{"compound": "silicon monotelluride", "space_group": "R-3m", "method": "r2SCAN+rVV10", "bulk modulus [GPa]": 33}
{"compound": "Ga2Hf5N3", "space_group": "R-3m", "system": "(01-18) surface", "method": "DFT (r2SCAN)", "work function [eV]": 3.3}
{"compound": "Rh2NiSn", "space_group": "Fm-3m", "method": "PBEsol+DMFT at 600 K with a fixed double counting, paramagnetic", "paramagnet's gap by DMFT [eV]": 0.0, "mass enhancement by DMFT": 2.23, "electronic heat capacity coefficient γ by DMFT, per formula unit [mJ/(mol K²)]": 34.7, "largest instantaneous local moment along one axis by DMFT [μB]": 1.16, "paramagnet's largest lasting local moment along one axis by DMFT [μB]": 0.68}
{"compound": "LiCdCl3", "space_group": "P21/m", "method": "DFT (r2SCAN)", "bulk modulus [GPa]": 17}
{"compound": "CaAuSb", "space_group": "P63mc", "system": "(10-12) surface", "method": "DFT (r2SCAN)", "surface energy [J/m²]": 0.6}
{"compound": "Ca2PbO4", "space_group": "Pbam", "system": "(101) surface", "method": "r2SCAN+rVV10", "surface energy [J/m²]": 1.2}
{"compound": "Ni2In-type MnPtGa", "system": "(0001) surface", "method": "DFT (r2SCAN)", "work function [eV]": 3.8}
{"compound": "Sc6Co2Ge", "space_group": "P-62m", "system": "double counting: fixed, bands: pbesol, kelvin: 600", "method": "PBEsol+DMFT at 600 K with a fixed double counting, paramagnetic", "paramagnet's gap by DMFT [eV]": 0.0, "mass enhancement by DMFT": 1.20, "electronic heat capacity coefficient γ by DMFT, per formula unit [mJ/(mol K²)]": 43.0, "paramagnet's largest lasting local moment along one axis by DMFT [μB]": 0.30, "largest instantaneous local moment along one axis by DMFT [μB]": 1.48}
{"compound": "Be2SnGeP4", "space_group": "I-4", "method": "hybrid DFT (HSE06)", "calculated least direct gap [eV]": 1.85, "calculated band gap with spin-orbit coupling [eV]": 1.59}
{"compound": "TiAs12O20", "space_group": "I23", "method": "DFT (r2SCAN)", "density [g/cm³]": 5.02, "energy above competing phases [meV/atom]": 191, "cohesive energy [eV/atom]": 4.17}
{"compound": "Cu2Al2TeS3", "space_group": "C2", "method": "DFT (r2SCAN)", "calculated band gap [eV]": 1.6}
{"compound": "hafnium titanate", "space_group": "P2/c", "method": "DFT (r2SCAN)", "volume [Å³ per atom]": 11}
{"compound": "orthorhombic silicon disulfide", "space_group": "Ibam", "method": "DFT (r2SCAN)", "bulk modulus [GPa]": 11}
{"compound": "Fe2Ga3", "space_group": "P-3m1", "method": "DFT (r2SCAN)", "remark": "the magnetic order is undecided", "magnetic moment [μB per atom]": 0.0}
{"compound": "ZnAlBS4", "space_group": "I-4", "method": "hybrid DFT (HSE06)", "calculated band gap [eV]": 4.1}
{"compound": "sodium hexathiohypodiphosphate", "space_group": "C2/m", "method": "the RPA on formation and cohesion (on r2SCAN's orbitals)", "cohesive energy by the RPA [eV per atom]": 3.29, "formation energy by the RPA [eV per atom]": -1.03}
{"compound": "lanthanum(III) oxide", "space_group": "R-3", "lab value": "La2O3 (Ia-3): volume 18.62 Å³/atom (diffraction)", "method": "DFT (r2SCAN)", "volume [Å³ per atom]": 18}
{"compound": "MgNi4O8", "space_group": "R-3m", "method": "r2SCANh", "volume [Å³ per atom]": 10}
{"compound": "Na3MoO4", "space_group": "Pmn21", "method": "r2SCAN+U", "shear modulus [GPa]": 14, "Young's modulus [GPa]": 37}
{"compound": "Bi3InSe6", "space_group": "R3m", "method": "rev-vdW-DF2", "formation energy [eV per atom]": -0.4}
{"compound": "PrMg2Ni", "space_group": "Cmcm", "method": "DFT (r2SCAN)", "volume [Å³ per atom]": 22}
{"compound": "SrZnAsF", "space_group": "P4/nmm", "system": "(101) surface", "method": "DFT (r2SCAN)", "surface energy [J/m²]": 0.7}
{"compound": "Lu2Rh3Al9", "space_group": "Cmcm", "method": "DFT (r2SCAN)", "density [g/cm³]": 6.62, "energy above competing phases [meV/atom]": -86, "cohesive energy [eV/atom]": 4.96, "states at Fermi level [per eV per atom]": 0.31}
{"compound": "SmCuP2", "space_group": "I4/mmm", "system": "(105) surface", "method": "DFT (r2SCAN)", "work function [eV]": 4.2}
{"compound": "CuPt-ordered GaAlAs2", "method": "r2SCAN+rVV10", "magnetic moment [μB per atom]": 0.0}
{"compound": "zinc-blende GeSi", "space_group": "F-43m", "method": "DFT (r2SCAN)", "calculated least direct gap [eV]": 2.16}
{"compound": "Ti4WC4", "space_group": "I4/m", "method": "DFT (r2SCAN)", "formation energy [eV per atom]": -0.8}
{"compound": "manganese(II) arsenate", "space_group": "P21/c", "method": "derived from the RPA on the spins' coupling (on r2SCAN+U's orbitals)", "absolute difference in energy between parallel spins and the best other order by the RPA [meV per magnetic atom]": 8}
{"compound": "R-12", "space_group": "Fdd2", "method": "hybrid DFT (HSE06)", "calculated band gap [eV]": 7.3}
{"compound": "ScTi2Co3", "space_group": "P4/mmm", "system": "(111) surface", "method": "DFT (r2SCAN)", "surface energy [J/m²]": 2.3}
{"compound": "Sr3MnTiO7", "space_group": "Cmcm", "method": "DFT (r2SCAN)", "magnetic moment [μB per atom]": 0.0}
{"compound": "lanthanum cobalt oxide", "space_group": "C2/c", "lab value": "LaCoO3 (R-3c): band gap 0.3 eV", "method": "r2SCANh", "calculated band gap [eV]": 1.8}